PBE run on orthorhombic NiNbSi4 [F222], pressurized to 4 GPa finished: cell volume per atom = 13.5 Å³ per atom
PBE run on cubic SnIn2Li [Fm-3m] finished: N(E) within ~0.2 eV of EF = 0.645 states/eV per atom
PBE run on NbSe2, atomically thin sheet, in-plane strain: +2.4%, biaxial finished: N(E) within ~0.2 eV of EF = 0.970 states/eV per atom, strain energy = 13.80 meV per atom, mean normal membrane stress (tension positive) = 2.634 N/m
PET-OMAD-S (machine-learned potential) run on TiMoN2 [R-3m] finished: frequency of the lowest Γ-point optical mode (negative values denote imaginary frequencies) = -72.68 cm^-1
PBEsol run on monoclinic TaW3 [P2/m], keeping the W3Mo lattice finished: N(E) within ~0.2 eV of EF = 0.338 states/eV per atom, Fermi velocity averaged over the Fermi surface = 8.131 10⁵ m/s
LDA run on Ba2YTaO6 [Fm-3m] finished: cell volume per atom = 14.5 Å³ per atom
PBE run on rhombohedral Ge2SSe [R-3m] finished: ΔEf = -0.22 eV/atom
PBE+D4 run on Ga2BP3 [Imm2], at 5 GPa finished: electron band mass = 0.33 m_0
PBE+rVV10L run on BiTeI, atomically thin sheet (remark: without LO-TO splitting) finished: highest-frequency Γ mode without LO–TO splitting = 151 cm^-1
PBEsol run on tetragonal WTaO4 [P-421m], under uniaxial strain of +1.5% in the [100] direction finished: cell volume per atom = 11.4 Å³ per atom
PBEsol run on rhombohedral In2ScYN4 [R-3m] finished: elastic constant C13 = 98.19 GPa, elastic constant C33 = 328.1 GPa, elastic constant C44 = 76.53 GPa, ν (Hill average) = 0.277, vL (polycrystal) = 6.715 km s⁻¹, isotropic aggregate VS = 3.732 km s⁻¹
AM05 run on trigonal NaKSeO4 [P-3m1] (remark: doubtful) finished: mh* (harmonic average over directions) = 4.088 m_0
PET-OMat-S (machine-learned potential) run on cubic MoTe2 [Pa-3] finished: cell volume per atom = 25.5 Å³ per atom [lab value: MoTe2 (P63/mmc): volume = 24.96 Å³/atom (diffraction)]
PBEsol run on trigonal Mo3Hf3CN5 [P3m1] finished: calculated band-gap energy = 0.00 eV
GFN1-xTB (tight binding) run on wurtzite InAs [P63mc] finished: Hill-averaged shear modulus GH = 14.87 GPa, polycrystalline Young's modulus (Hill) = 40.79 GPa, elastic constant C11 = 73.61 GPa, elastic constant C12 = 44.10 GPa, elastic constant C13 = 37.64 GPa, elastic constant C33 = 90.81 GPa [lab value: InAs (F-43m): shear modulus = 29.5 GPa (isotropic average of measured elastic constants), Young's modulus = 74 GPa]
HSE06@PBE run on beta-Pb3P2O8, +3% (11-20) biaxial strain finished: calculated band-gap energy = 4.52 eV
MACE-MPA-0 (machine-learned potential) run on Heusler Ru2TiSn [Fm-3m] finished: bulk modulus K = 235 GPa
r2SCAN run on ReMoS4, atomically thin sheet finished: N(E) within ~0.2 eV of EF = 0.560 states/eV per atom
HSE06 run on trigonal W2Se3Te [P3m1] finished: calculated Eg (direct) = 1.496 eV
PBE run on tetragonal Ga6PdLi [P4/mmm] finished: calculated density = 5.814 g/cm^3, mean NN distance = 2.631 Å, cell length a = 4.092 Å, unit-cell edge length c = 9.068 Å, ⟨d⟩ from the Li site to its 16 NNs = 3.365 Å
LDA run on orthorhombic Ga3PAs2 [Imm2] finished: mh* (harmonic average over directions) = 0.114 m_0, Hill-averaged shear modulus GH = 49.31 GPa, polycrystalline Young's modulus (Hill) = 122.4 GPa, ν (Hill average) = 0.241, Vickers hardness (empirical model) = 7.447 GPa
HSEsol run on tetragonal Pb3S2Te [I4/mmm] finished: calculated band-gap energy = 0.33 eV
PBE run on rhombohedral TiAl2PbO6 [R32], pressurized to 6 GPa (remark: doubtful) finished: electron band mass = 2.35 m_0
PBEsol run on Mg5LaY4 [P4/mmm], -0.5% uniaxial strain along [100] finished: N(E) within ~0.2 eV of EF = 1.222 states/eV per atom